| Crystal | Symmetry | System | Method | Result | observed |
|---|---|---|---|---|---|
| tellurium(VI) oxide | P6/mmm, #191 | no spin | r2SCAN meta-GGA | volume 14 Å³ per atom | TeO3 (R-3c): volume = 11.35 Å³/atom (diffraction) |
| ZnAlN | P1 | - | r2SCAN meta-GGA | heat of formation -1.0 eV atom⁻¹ | - |
| HgBH₃Te | Pnma, #62 | - | r2SCAN+rVV10 | heat of formation 0.0 eV atom⁻¹ | - |
| YAuRu2O6 | Cm | - | r2SCAN meta-GGA | heat of formation -1.6 eV atom⁻¹ | - |
| Al₃C₂N | P6̄m2, #187 | - | r2SCAN meta-GGA | density ρ 2.92 g cm⁻³; E_compound − E_competing phases 203 meV atom⁻¹; E_coh 5.60 eV atom⁻¹ | - |
| Nb₃MnP₄ | Pnnm, #58 | - | r2SCAN+rVV10 | magnetic moment 0.0 μ_B/atom | - |
| CoMn2S3 | C2 | - | r2SCAN+rVV10 | maximum magnetic moment on an individual atom 4.09 Bohr magnetons; net magnetization 0.20 T; energetic preference for ferromagnetism over the lowest-lying alternative ordering -234 meV per magnetic atom | - |
| RaBaCaIrO6 | F-43m | - | r2SCAN meta-GGA | volume 15 Å³ per atom | - |
| Ti8Co2ZnC8 | I4/mmm | double counting: fixed, bands: r2scan, kelvin: 600 | r2SCAN+DMFT at 600 K with a fixed double counting, paramagnetic | energy gap from paramagnetic DMFT 0.0 eV; DMFT mass enhancement 1/Z 1.49; Sommerfeld coefficient γ per formula unit from DMFT 20.9 mJ/(mol K²); largest long-lived local moment along one axis in paramagnetic DMFT 0.43 Bohr magnetons; max. local √⟨m_z²⟩ (DMFT) 1.49 Bohr magnetons | - |
| Ba2MgIrO6 | Fm-3m | - | r2SCAN meta-GGA | energy lowering from the trial's own spin structure to the most stable one found, whether collinear or non-collinear 0.0 meV per magnetic atom; stabilisation energy of non-collinear magnetic order at fixed crystal structure 0.0 meV per magnetic atom; noncollinear (NCL) energy gain ΔE vs. the lowest collinear (CL) state 0.0 meV per magnetic atom; stabilisation energy of non-coplanar magnetic order with respect to the lowest-energy planar or collinear order 0.0 meV per magnetic atom; EFM − E_min (minimum over collinear and non-collinear orders) 66 meV per magnetic atom; μ₀M (noncollinearity allowed) 0.00 T | - |
| CaTi2O4 | I41/a | - | r2SCAN+U | heat of formation -3.2 eV atom⁻¹ | - |
| NiPtS₂ | Pmmm, #47 | - | r2SCAN+rVV10 | density ρ 7.80 g cm⁻³; E_coh 4.77 eV atom⁻¹; DOS(EF) 0.077 per eV per atom | - |
| calcite-type magnesium carbonate | - | - | r2SCAN+U | magnetic moment 0.0 μ_B/atom | - |
| Hf₈Nb₉Si₁₇ | P2₁/c, #14 | - | the learned potential PET-MAD, at its own relaxed structure and not DFT's | volume after relaxation with a machine learning potential 16.32 Å³ per atom; MLIP formation energy (MLIP-relaxed structures) -0.711 eV atom⁻¹; formation energy with respect to competing phases, with relaxations and energies from the same ML interatomic potential 92 meV atom⁻¹ | - |
| Y₂MgO₄ | Pbca, #61 | - | r2SCAN meta-GGA | heat of formation -3.4 eV atom⁻¹ | - |
| As2S5 | Fdd2 | - | r2SCAN+rVV10 | K0 11 GPa | - |
| LaAl2 | I41/amd | - | r2SCAN meta-GGA | density ρ 4.15 g cm⁻³; E_compound − E_competing phases 37 meV atom⁻¹; E_coh 4.21 eV atom⁻¹; DOS(EF) 0.71 per eV per atom | LaAl2 (Fd-3m): density = 4.74 g/cm³ (X-ray density) |
| gallium(III) arsenate | P2₁/c, #14 | - | r2SCAN+rVV10 | magnetic moment 0.0 μ_B/atom | - |
| SrSn₂Bi₂As₂ | R3̄m, #166 | - | r2SCAN meta-GGA | magnetic moment 0.0 μ_B/atom | - |
| copper(II) hexafluorotitanate | P1̄, #2 | - | r2SCAN+U | theoretical energy band gap 2.9 eV | - |
| MgGa₂GeN₄ | Cmc2₁, #36 | - | r2SCAN meta-GGA | volume 12 Å³ per atom | - |
| NbVO₄F₂ | P1, #1 | - | r2SCAN+rVV10 | heat of formation -2.9 eV atom⁻¹ | - |
| ZrSi₂S₆ | P2₁/c, #14 | - | r2SCAN+D4 | magnetic moment 0.0 μ_B/atom | - |
| bismuth chromite | R3c, #161 | - | HSE06 hybrid DFT | mean altermagnetic spin-splitting energy calculated with the HSE06 hybrid functional 0.049 eV | - |
| Zn3ZrO5 | Pc | - | r2SCAN meta-GGA | volume 12 Å³ per atom | - |
| cupric tungstate | P2/c, #13 | - | r2SCAN+U | heat of formation -1.7 eV atom⁻¹ | CuWO4 (P-1): formation enthalpy = -1105 kJ/mol (298 K) |
| LaNdMn₂As₂Te₂ | P3m1, #156 | - | the RPA on the spins' coupling (on r2SCAN+U's orbitals) | E_AFM − EFM (RPA) -190 meV per magnetic atom | - |
| beta-indium(II) selenide | P6₃/mmc, #194 | - | HSE06 hybrid DFT | theoretical lowest direct bandgap 1.20 eV; theoretical band gap including spin-orbit coupling 1.17 eV | band gap = 1.34 eV (12 K, photoluminescence), band gap = 1.34 eV (as the energy of the lowest free exciton, at 17 K, by optical absorption, on a single crystal) |
| VMoO₃ | R3̄, #148 | - | r2SCAN+U | modulus of elasticity in shear 80 GPa; Young's modulus of elasticity 214 GPa | - |
| YPtCrO5 | P21/c | - | r2SCAN+U | density ρ 7.81 g cm⁻³; E_compound − E_competing phases 74 meV atom⁻¹ | - |
| FeNi2Ge3 | Pnma | (010) surface | DFT (PBEsol) | surface energy γ 1.6 J m⁻² | - |
| SnNb2O7 | C2/c | - | r2SCAN meta-GGA | theoretical energy band gap 3.2 eV | - |